Calculated properties

According to HSE06, D022 TaAl₃ ((001) biaxial strain, ε = +2%) has a cell volume per atom of 16.2 Å^3/atom. As measured, unstrained TaAl3 (I4/mmm) has a volume of 15.75 Å³/atom (293 K, diffraction).
According to PET-OMAD-S+D3(BJ) (machine-learned potential), dry ice (CO₂) (at p = 4 GPa) has a cell volume per atom of 11.4 Å^3/atom. Experimentally, CO2 (Pa-3) at ambient pressure has a volume of 14.82 Å³/atom (150 K, diffraction).
According to optB86b-vdW, HfNb₂WP₄ in Pmm2 has a cell volume per atom of 15.9 Å^3/atom.
At the vdW-DF-cx level, NaAlI₄ in I4̄ shows a cell volume per atom of 42.8 Å^3/atom. Experiment gives NaAlI4 (Pnma) a volume of 41.29 Å³/atom (diffraction).
At the PBEsol level, A15 V3Ge in Pm-3n (-1.5% uniaxial strain along [001]) shows a cell volume per atom of 13.0 Å^3/atom. Measurements on unstrained V3Ge (Pm-3n) find a volume of 13.61 Å³/atom (diffraction).
At the HSE06 level, YScOSe₂ in P4/nmm shows a cell volume per atom of 20.6 Å^3/atom.
According to SevenNet-l3i5+D3(BJ) (machine-learned potential), ScFBrI in R3m has a cell volume per atom of 22.9 Å^3/atom.
According to BEEF-vdW, BaMnAs in P4/nmm has a cell volume per atom of 27.3 Å^3/atom.